First-principles data

zinc blende cadmium sulfide by GGA-PBEsol → volume per atom 24.7 Å^3/atom; vs experiment: volume = 24.81 Å³/atom (diffraction)